Computed values

compound  space group  case  functional  remark  result  experimental value
Ga3Al3AgSr  P4mm  -  PET-OMAD-S (machine-learned potential)  -  B_0 61 GPa  -
CuIn2AsS2  I-4m2  (100) surface, 8.1 Å film  DFT-HSE06  -  ionization potential (IP) 5.2 eV  -
K6H4ClF  C2/m  -  vdW-DF3-opt1  doubtful  hole effective mass (harmonic mean over directions) 2.745 m₀  -
ZnHgTe2  Pmn21  Bi replacing Te (next to 3 Hg and 1 Zn), substituted fraction x = 1/16  DFT-PBEsol  -  theoretical gap between the highest occupied and lowest unoccupied levels 0.000 eV  -
Al2In8AsPSb8  C222  -  DFT-HSE06  -  ρ_calc 5.303 g cm⁻³; mean nearest-neighbor separation 2.719 Å; a 6.357 Å; b 31.81 Å; cell length c 6.357 Å; mean nearest-neighbour (NN) distance of phosphorus for a coordination number of 4 2.619 Å  -
BSiGeP  P-4  -  PET-OMat-S (machine-learned potential)  -  stiffness matrix element C44 97.83 GPa; maximum zone-centre vibrational frequency of the computational cell 729.9 cm^-1; VRH Poisson's ratio 0.194; theoretical Vickers hardness (H_v, empirical model) 12.43 GPa; longitudinal sound velocity v_l (polycrystalline) 7.708 km/s; polycrystalline shear wave velocity 4.749 km/s  -
CuNiZr2  P21/m  (010)-oriented surface, film thickness 6.2 Å  mBEEF  doubtful: it includes the strain energy of another functional's geometry  surface energy γ 1.8 J/m²  -
Ba3Pd3Cu  -  (001) film, about 15 Å thick (on the ordered crystal's own axes), with Au for the outermost Pd  DFT-HSE06  -  WF 2.3 eV  -
VN (vanadium nitride)  I41md  (110)-oriented surface, film thickness 4.7 Å  HISS  -  electron affinity χ 2.5 eV  -
Sc4As3Te  Cmmm  P substituting for Te, 1 in 4  OFR2  -  D(E) averaged from about 0.4 eV below to about 0.4 eV above E_F 0.251 states/eV per atom  -
WSi2C3  I-4m2  (100) surface, 6.2 Å film  DFT-r2SCAN  -  WF 5.1 eV  -
MgV2O4  I41/amd  -  DFT-PBEsol  -  D(E) averaged from about 0.4 eV below to about 0.4 eV above E_F 0.647 states/eV per atom; maximum atom-resolved spin moment 1.361 μB  ordered moment 0.7 μB (for V, neutron diffraction)
Sn2InAg5Au4  P3m1  neutral Ag-on-In antisite defect, 48-atom cell, μ_i = μ_i(pure element)  vdW-DF-cx  doubtful: it includes the strain energy of another functional's geometry  ΔE_f -0.2 eV  -
Ga2V3  P4/mbm  (100)-oriented surface, film thickness 6.5 Å  DFT-HSE06  doubtful: it includes the strain energy of another functional's geometry  surface energy γ 2.6 J/m²  -
CaBi2O4  C2/m  (001) surface, 12.2 Å film  WC  -  ionization potential (IP) 5.5 eV  -
TiWNb2C4  R3m  (11-20)-oriented surface, film thickness 7.7 Å  DFT-r2SCAN  -  surface energy γ 3.2 J/m²  -